Simulation summary

Calculations on GaSc2N3 in P3m1 with DFT (PBEsol) (remark: doubtful: it includes the strain energy of another functional's geometry) yield an E$_{f}$ of -1.3 eV/atom.
Calculations on B2 FeCo in Pm-3m with revPBE yield a calculated band gap of 0.0 eV. In experiments on FeCo (phase not stated), the band gap is 0 eV (metallic, no gap).
With DFT (PBE), we obtain for Fe2PtB2 in Cmcm a cell parameter a of 3.027 Å, a b-axis length of 10.08 Å and a unit-cell edge length c of 12.97 Å.
Calculations on RuCo$_{3}$GeSi$_{3}$ in R3 with DFT (PBEsol) yield a total magnetic moment per atom of 0.1 μB per atom.
With PET-MAD-S 1.6 (machine-learned potential), we obtain for Ba$_{2}$ZrTiO$_{6}$ in P4mm (+2% uniaxial strain along [100]) a cell volume per atom of 14 A^3/atom.
With WC, we obtain for CuGaSi in P4/nmm (-4.5% biaxial strain in the (001) plane) a calculated band gap of 0.0 eV.
Calculations on Sr2CdTeO6 in C2/m with PET-OMat-S (machine-learned potential) yield a cell volume per atom of 14 A^3/atom.
With DFT (PBE), we obtain for NbVN$_{2}$ in Pmma (+1.5% biaxial strain in the (010) plane) a cell parameter a of 5.459 Å, a b-axis length of 2.875 Å, a unit-cell edge length c of 5.081 Å, a mass density of 7.158 g/cm^3, an average nearest-neighbor distance of 2.155 Å and a shortest N–neighbor distance in the first coordination shell of 2.149 Å.
Calculations on Ga$_{4}$Al$_{2}$NAs$_{5}$ in P3m1 with DFT (PBEsol) yield a mass density of 4.788 g/cm^3, an average nearest-neighbor distance of 2.325 Å, a cell parameter a of 3.886 Å, a unit-cell edge length c of 19.14 Å and an average distance from the N site to its 4 nearest neighbors of 2.205 Å.
Calculations on La$_{2}$Co$_{3}$Cu$_{3}$ in Pmmm (+1.2% biaxial strain in the (001) plane) with DFT-LDA yield a strain energy of 1.243 meV/atom.
With PBE+D3(BJ), we obtain for HfSnS2Te2 in P3m1 (+1% biaxial strain in the (0001) plane, other dimensions held) an average nearest-neighbor distance of 2.699 Å, a shortest Hf–neighbor distance in the first coordination shell of 2.548 Å and a longest Hf bond length in the first coordination shell of 2.548 Å.
Calculations on CdZnSe$_{2}$ in P3m1 (at 6 GPa) with DFT (r2SCAN) yield a lowest optical phonon frequency at Γ (imaginary shown as negative) of 29.89 cm⁻¹.
Calculations on calcium lanthanum sulfide in I$\bar{4}$2d (-1% biaxial strain in the (001) plane) with DFT (PBEsol) yield a cell parameter a of 8.461 Å, a unit-cell edge length c of 8.652 Å, a mass density of 4.784 g/cm^3, an average nearest-neighbor distance of 2.839 Å, a shortest La–neighbor distance in the first coordination shell of 2.860 Å and a longest La bond length in the first coordination shell of 3.051 Å. Measurements on unstrained CaLa2S4 (I-43d) find a density of 4.524 g/cm³.
Calculations on B20 cobalt monosilicide with DFT (PBE) yield a cell volume per atom of 11 A^3/atom.
With DFT (r2SCAN), we obtain for orthorhombic RDP in Fdd2 a cell volume per atom of 13 A^3/atom. Measurements on it find a volume of 13.04 Å³/atom (diffraction).
With DFT (PBEsol), we obtain for Hf2CuAl in P3m1 a calculated band gap of 0.0 eV.
With DFT (PBEsol), we obtain for ZrMnSi$_{2}$ in Pmn2$_{1}$ an E$_{f}$ of -0.6 eV/atom.
With GLLB-SC, we obtain for hexagonal gallium(III) nitride (+2.4% biaxial strain in the (11-20) plane, other dimensions held) a calculated minimum direct band gap of 2.333 eV. Experiment gives unstrained GaN (wurtzite, P63mc) a band gap of 3.4 eV (at Γ).
With LAK, we obtain for Al4As3Sb in Pmm2 an average electron effective mass of 0.26 m₀.
With DFT (PBE), we obtain for Ta3SnS6 in P63/mcm a calculated band gap of 0.0 eV.
Calculations on Pd$_{2}$InSb in P2$_{1}$ (at 4 GPa) with DFT-LDA (remark: doubtful) yield a D(E) averaged from about 0.2 eV below to about 0.2 eV above E$_{F}$ of 0.287 states/eV per atom.
With PET-OMat-S (machine-learned potential), we obtain for Na12Au2CuAgO8 in Amm2 (-1% biaxial strain in the (001) plane) a cell volume per atom of 18 A^3/atom.
Calculations on MnRu$_{2}$Al in I4/mmm with DFT-LDA yield a D(E) averaged from about 0.4 eV below to about 0.4 eV above E$_{F}$ of 0.477 states/eV per atom and a largest local magnetic moment (spin contribution) of 2.309 Bohr magnetons.
With optB88-vdW, we obtain for TaN in I41md (-1.5% biaxial strain in the (110) plane, other dimensions held) a calculated minimum direct band gap of 0.867 eV.
Calculations on soda ash in C2/m (+0.75% biaxial strain in the (001) plane) with DFT (PBEsol) yield a strain energy of 0.457 meV/atom and an average in-plane stress (σ$_{xx}$ + σ$_{yy}$)/2 (tensile > 0) of 0.836 GPa.
Calculations on AuGaTe$_{2}$ in R$\bar{3}$m (at 2 GPa) with PET-OMat-S (machine-learned potential) yield a cell volume per atom of 24 A^3/atom.
With DFT (PBEsol), we obtain for polar orthorhombic hafnia in Pca2$_{1}$ (+1.6% uniaxial strain along [010]) (remark: without LO-TO splitting) a highest-frequency Γ mode without LO–TO splitting of 722 cm⁻¹. Measurements on unstrained HfO2 (P21/c) find a highest zone-centre phonon of 773 cm⁻¹ (Raman scattering).
With PBE+U, we obtain for Mn2SbO4 in P-1 a cell parameter a of 6.225 Å, a b-axis length of 6.277 Å and a unit-cell edge length c of 6.433 Å.
Calculations on an isolated sheet of Mo$_{2}$Se$_{3}$S with revPBE (remark: doubtful: it includes the strain energy of another functional's geometry) yield an E$_{f}$ of -0.7 eV/atom.
With DFT-LDA, we obtain for In3Se2S in Cm (+2% biaxial strain in the (100) plane, other dimensions held) a calculated band gap of 0.2 eV.
With DFT (PBEsol), we obtain for V$_{3}$MoO$_{6}$ in R3 an E$_{f}$ of -2.2 eV/atom.
With DFT (PBEsol), we obtain for InGa$_{2}$Al$_{2}$P$_{5}$ in R3m (-3% biaxial strain in the (11-20) plane) a cell volume per atom of 20 A^3/atom.